## orthorhombic Sr2Au3AgGa4 (No. 21), point defect Cu_Au (5-fold site), substituted fraction x = 1/9
LDA results
DOS near E_F (about ±0.4 eV): 0.452 states/eV per atom

## orthorhombic MgSc2In (No. 63), point defect v_Sc×, 32-atom supercell
HSE06 results
DOS near E_F (about ±0.4 eV): 0.553 states/eV per atom

## Pb5S2SeTe2 (C2/m), (010) surface, 8.7 Å film
HSE06 results
average nearest-neighbor distance: 2.830 Å
film thickness (nucleus to nucleus): 7.279 Å
closest atom–atom distance: 2.719 Å

## orthorhombic Pd5Ag2Cu2Sn3 (No. 44)
BEEF-vdW results
DOS near E_F (about ±0.4 eV): 0.379 states/eV per atom

## trigonal Ga2AlAs3 (No. 157)
r2SCAN results
lattice parameter a: 6.927 Å
cell length c: 6.585 Å

## rhombohedral ZnIn2SnO6 (No. 146), point defect Ge_Sn, substituted fraction x = 1/7
rMS-RPBEl results
computed largest E_g near the Fermi energy: 1.522 eV
computed energy separation between the highest filled and lowest empty states: 1.522 eV

## ZnSe2 (Fm-3m)
r2SCAN results
average volume per atom: 21.4 Å³/atom

## triclinic CsTiSeS2 (100) (No. 2), film 21.5 angstroms in thickness
r²SCAN+D3(BJ)-ATM+SOC results
remark: doubtful: it includes the strain energy of another functional's geometry
surface formation energy: 0.35 J m-2

## K2Hf2BrCl5 (Amm2)
MACE-MPA-0 (machine-learned potential) results
average volume per atom: 28.7 Å³/atom

## VRh (P4/mmm), (110) surface, 15.3 Å film
vdW-DF results
DOS near E_F (about ±0.2 eV): 1.109 states/eV per atom

## trigonal Ni2In2Bi (No. 156)
HSE06 results
DOS near E_F (about ±0.4 eV): 0.374 states/eV per atom

## rhombohedral YRh4Ga2Al (10-10) (No. 166), film 5.0 angstroms in thickness
r2SCAN results
surface formation energy: 1.75 J m-2

## scheelite-type CaSeO4, point defect v_Ca×, 24-atom cell, μ_i = μ_i(pure element)
PBEsol results
E_form: 11.10 eV

## α-Sn (311) (No. 227), H-terminated 9.9 Å slab
SCAN+rVV10 results
surface energy referenced to the bulk and molecular H2: 0.741 J m-2

## V2Te3 (C2/m)
r²SCAN+D3(BJ) results
DOS near E_F (about ±0.2 eV): 0.548 states/eV per atom

## tetragonal FeCo2Pt (100) (No. 119), film 7.2 angstroms in thickness
PBEsol results
surface formation energy: 2.70 J m-2

## TaSi2 (P3212), Pd substituting for Si, 1 in 18
PBEsol results
substitution energy: 0.95 eV

## tetragonal FePt4Ni4 (110) (No. 139), film 11.1 angstroms in thickness
LDA results
computed bandgap energy: 0.00 eV

## tetragonal YPt2Ge2 (No. 129), point defect v_Pt× (4-fold site), 30-atom supercell
vdW-DF3-opt2 results
DOS near E_F (about ±0.4 eV): 0.482 states/eV per atom

## monoclinic Ti2Nb2C3 (No. 12)
r2SCAN results
E_f: -0.87 eV atom⁻¹

## cubic YScAuAg (110) (No. 216), film 7.4 angstroms in thickness
PBEsol results
surface formation energy: 1.18 J m-2

## tetragonal Zr4CoAg (No. 123)
HSE12s results
computed bandgap energy: 0.00 eV

## Pd2GeO6, ultrathin sheet
HSE06 results
lattice parameter a: 2.960 Å
b-axis length: 15.44 Å
z_max − z_min of the atomic positions: 1.939 Å

## trigonal ZrNbAlC (10-10) (No. 164), film 8.3 angstroms in thickness
PBEsol results
surface formation energy: 2.63 J m-2

## NiPdCu4Zn6 (I4/mmm)
r2SCAN results
mass density: 8.920 g cm⁻³
average nearest-neighbor distance: 2.529 Å
lattice parameter a: 4.111 Å
cell length c: 17.88 Å
Ni–neighbour distance averaged over the 12 closest atoms: 2.673 Å
Pd–neighbour distance averaged over the 12 closest atoms: 2.673 Å

## tetragonal CaRu2C2 (100) (No. 139), film 7.5 angstroms in thickness
HISS+SOC results
computed bandgap energy: 0.00 eV

## spinel Si3N4
HSE06 results
E_f: -1.05 eV atom⁻¹
experiment: formation enthalpy = -1.149 eV/atom (powder, oxide melt drop solution calorimetry)

## Ti8TaWCo6 (I4/mmm)
EAM (force field) results
aggregate shear-wave velocity V_S: 2.371 km s⁻¹
Debye temperature Θ_D from the average sound velocity: 321.9 K

## Mg2ZrPt3 (P-3m1), Cd substituting for Mg (site 3 of 3), 1 in 12
r2SCAN results
lattice parameter a: 4.579 Å
cell length c: 11.15 Å
average nearest-neighbor distance at the 14-coordinate dopant site: 3.003 Å
ΔV/V (per-atom volumes): 0.389 %

## InAlTe3 (Cc)
TASK results
remark: doubtful
directionally averaged hole effective mass (harmonic mean): 1.099 m_e

## TaZn3 (P63/mmc), Mn substituting for Ta (site 2 of 2), 1 in 12
vdW-DF2 results
remark: doubtful: it includes the strain energy of another functional's geometry
substitution energy: 0.30 eV

## rhombohedral Cs3PS3 (No. 160), point defect v_Cs×, 28-atom supercell
HSE06 results
computed largest E_g near the Fermi energy: 1.787 eV
computed energy separation between the highest filled and lowest empty states: 1.246 eV
cell spin magnetic moment: 1 μ_B
maximum site-projected spin moment: 0.214 μ_B